Computed values

With GW (G0W0 from HSE06), we obtain for BiTaO4 [P-1] a theoretical max. energy gap near E$_F$ of 4.336 eV and a theoretical HOMO-LUMO energy gap ΔE$_{HL}$ of 4.336 eV. As measured, it has a band gap of 2.77 eV (powder, UV-visible diffuse reflectance).
With r²SCAN, we obtain for P-site Ge in Zn$_2$MnPN$_4$ [Fmm2] (substituted fraction x = 1/4) (remark: doubtful) a theoretical max. energy gap near E$_F$ of 0.395 eV.
With HSE06+D3(BJ), we obtain for Nb-site Sn in NbOBrI$_2$ [C2] (doped with 16.7% tin) (remark: doubtful: differences from other cells or methods may come from unequal k-meshes, smearings or other settings) a theoretical max. energy gap near E$_F$ of 1.344 eV.
With GGA-PBEsol, we obtain for Zn-site Ag in ordered Mg$_{0.5}$Cd$_{0.25}$Zn$_{0.25}$O [P-4m2] (substituted fraction x = 1/8) a theoretical max. energy gap near E$_F$ of 0.633 eV and a theoretical HOMO-LUMO energy gap ΔE$_{HL}$ of 0.215 eV.
With r²SCAN, we obtain for Rb$_2$NbSeCl$_5$ [I4mm] a theoretical max. energy gap near E$_F$ of 1.807 eV and a theoretical HOMO-LUMO energy gap ΔE$_{HL}$ of 1.807 eV.
Calculations on a neutral vacant Mo site in MgSc$_2$MoO$_6$ [R3] (40-atom supercell) with HSE yield a theoretical max. energy gap near E$_F$ of 1.951 eV, a theoretical HOMO-LUMO energy gap ΔE$_{HL}$ of 0.410 eV, a net spin magnetization integrated over the cell of 2 μ_B and a highest spin magnetic moment among all atomic sites of 0.533 μ_B.
With WC, we obtain for Sn$_2$TiO$_4$ [P4$_2$/mbc] a theoretical max. energy gap near E$_F$ of 0.935 eV and a theoretical HOMO-LUMO energy gap ΔE$_{HL}$ of 0.935 eV. As measured, Sn2TiO4 (P42/mbc) has a band gap of 1.5 eV (powder, surface photovoltage spectroscopy).
With HSE06+D3(BJ), we obtain for Sn-site Rh in 1T-stannic selenide [P-3m1] (substituted fraction x = 1/9) a theoretical max. energy gap near E$_F$ of 1.014 eV and a theoretical HOMO-LUMO energy gap ΔE$_{HL}$ of 0.000 eV. In experiments on SnSe2 (P-3m1), the band gap is 1.0 eV (n-type).
With vdW-DF3-opt1, we obtain for SrLa$_2$O$_4$ [Fd-3m] a theoretical max. energy gap near E$_F$ of 3.734 eV and a theoretical HOMO-LUMO energy gap ΔE$_{HL}$ of 3.734 eV.
With HSE, we obtain for Pb substituting for Ta in monoclinic LaTaO4 [P21/c] (25% Pb) a theoretical max. energy gap near E$_F$ of 2.047 eV, a theoretical HOMO-LUMO energy gap ΔE$_{HL}$ of 1.735 eV, a net spin magnetization integrated over the cell of 1 μ_B and a highest spin magnetic moment among all atomic sites of 0.472 μ_B.
Calculations on KHgC$_3$N$_3$S$_3$ [P2$_1$/m] with LDA+SOC yield a theoretical max. energy gap near E$_F$ of 1.945 eV and a theoretical HOMO-LUMO energy gap ΔE$_{HL}$ of 1.945 eV.
With HSE, we obtain for Pt-site Ni (site 3 of 3) in platinous sulfide [P4$_2$/m] (substituted fraction x = 1/16) a theoretical max. energy gap near E$_F$ of 1.121 eV and a theoretical HOMO-LUMO energy gap ΔE$_{HL}$ of 1.121 eV. In experiments on undoped PtS (P42/mmc), the band gap is 0.64 eV (thermal gap).